Calculated properties

Compound  Space group  Case  observed  Functional  Remark  Result
fcc Ir  Fm-3m  -  shear modulus = 209 GPa (polycrystal, 298 K), Young's modulus = 528 GPa (fcc, 293 K)  r²SCAN  -  shear modulus μ 240 GPa; E-modulus 594 GPa
Ta2Ni3Rh3  Pmmm  -  -  r²SCAN  -  shear modulus μ 126 GPa; E-modulus 327 GPa
CaBiO3  P21/c  -  -  r²SCAN  -  formation energy -2.0 eV/atom
MnFeGa2  P4/mmm  double counting: fixed, kelvin: 600  -  r2SCAN+DMFT at 600 K with a fixed double counting  -  magnetic-ion share of the DMFT DOS at the gap edge where that share is smaller (0 if gapless or if a wide band sets the gap) 0.00 %
Ba2V2O7  P-1  -  -  HSE  -  total magnetic moment per atom 0.0 μB per atom
ThRhSn  P-62m  -  -  LDA  -  formation energy -0.9 eV/atom
BiHg8Cd7O16  C2/m  -  -  HSE  -  theoretical bandgap 0.0 eV
BaIrAl3  Imma  (011)-oriented surface  -  r2SCAN+rVV10  -  γ_surf 1.4 J/m^2
Y3Ag3Ga8  Immm  (012)-oriented surface  -  r²SCAN  -  γ_surf 1.1 J/m^2
PtSi2  Pnnm  dilute Hg impurity  -  r²SCAN  -  dilute heat of solution of Hg 1.59 eV; E_sol(Hg) at the solubility limit 1.59 eV; Hg impurity relaxation volume Ω_rel 9.2 Å3
Zr5Ga3C  P63/mcm  (11-21) surface  -  r²SCAN  -  γ_surf 2.0 J/m^2
FeIn(BO3)2  R-3  -  -  HSE  -  theoretical bandgap 3.7 eV
TaO  Pm-3m  treated as non-magnetic  TaO (Fm-3m): volume = 10.50 Å³/atom (diffraction)  r²SCAN  -  atomic volume 12 A^3/atom
Ag2ZnScF7  Imm2  (011)-oriented surface  -  r²SCAN  -  γ_surf 0.5 J/m^2
Ba2InSbTe5  Pnma  -  -  r²SCAN  -  formation energy -1.1 eV/atom
Y2Ni2Cu  Immm  (013)-oriented surface, treated as non-magnetic  -  r²SCAN  -  electron work function 3.2 eV
CePd2Ge2  I4/mmm  -  -  r²SCAN  -  density 8.69 g/cm³; energy above the convex hull of competing phases -27 meV per atom; cohesion energy 4.83 eV/atom; total DOS at the Fermi energy 0.57 per eV per atom
MgBe2Te3  Cmc21  -  -  an optimally tuned hybrid with spin-orbit coupling  -  theoretical bandgap 3.5 eV
Zn3BeTe4  P-43m  (100)-oriented surface  -  the study of adsorption in HSE06+D4 (starting from r2SCAN+rVV10's structures)  -  adsorption energy ΔE_S calculated with HSE06+D4 0.33 eV
Zr4PtGa  P4/mcc  (101)-oriented surface  -  r²SCAN  -  electron work function 3.7 eV
Cs2AgTaTe4  Fddd  (012)-oriented surface  -  r2SCAN+rVV10  perhaps lowered by a distortion  γ_surf 0.2 J/m^2
CrGeO4  Cmmm  neutral Cr vacancy  -  r2SCAN+U  -  vacancy-induced Δμ_tot -6 μ_B
TiIr3Al2  P-3m1  -  -  r²SCAN  -  theoretical bandgap 0.0 eV
ZrTiN2  R-3m  dilute Mo solute  -  r²SCAN  -  dilute heat of solution of Mo 0.05 eV; E_sol(Mo) at the solubility limit 0.25 eV; Mo impurity relaxation volume Ω_rel -3.6 Å3